Calculated properties

NaLiAs$_{2}$F$_{12}$ in R-3m (pressure: 3 GPa) was studied in PBE, where its volume equals 14.3 Å³ per atom.
TaNb$_{2}$N$_{3}$ in R32 (-3% isotropic strain within the (0001) plane) was studied in PET-MAD-S 1.6 (machine-learned potential), where its energy relative to the unstrained cell equals 41.27 meV/atom and its mean in-plane stress, positive in tension equals -21.12 GPa.
GaAl2N2P in P21 was studied in WC (remark: doubtful), where its hole mass (harmonic mean over directions) equals 0.470 m_e.
GeTiO$_{3}$ in Amm2 was studied in PBE, where its formation energy equals -2.17 eV per atom.
Within GW (G₀W₀@PBE), 2H-GaP (uniaxial strain ε = -0.8% along [0001]) is found to have a calculated smallest direct gap of 1.956 eV. As measured, GaP (P63mc) has a band gap of 2.19 eV (nanostructure, film, 10 K, photoluminescence excitation).
antarcticite (CaH$_{12}$O$_{6}$Cl$_{2}$) was studied in PBEsol, where its calculated band gap equals 5.06 eV.
Ca$_{5}$Co$_{2}$Hg in I4/mcm was studied in PBE, where its largest spin moment on one atom equals 1.240 μB.
Within PBE+D3(BJ), SnSSe in P6$_{3}$mc (-1.5% isotropic strain within the (0001) plane) is found to have a lattice constant a of 3.694 Å, a lattice constant c of 12.05 Å, a density of 5.355 g/cm³, a mean distance to the nearest neighbour of 2.627 Å, a shortest distance from S to its first shell of neighbours of 2.599 Å and a longest distance from S to its first shell of neighbours of 2.599 Å.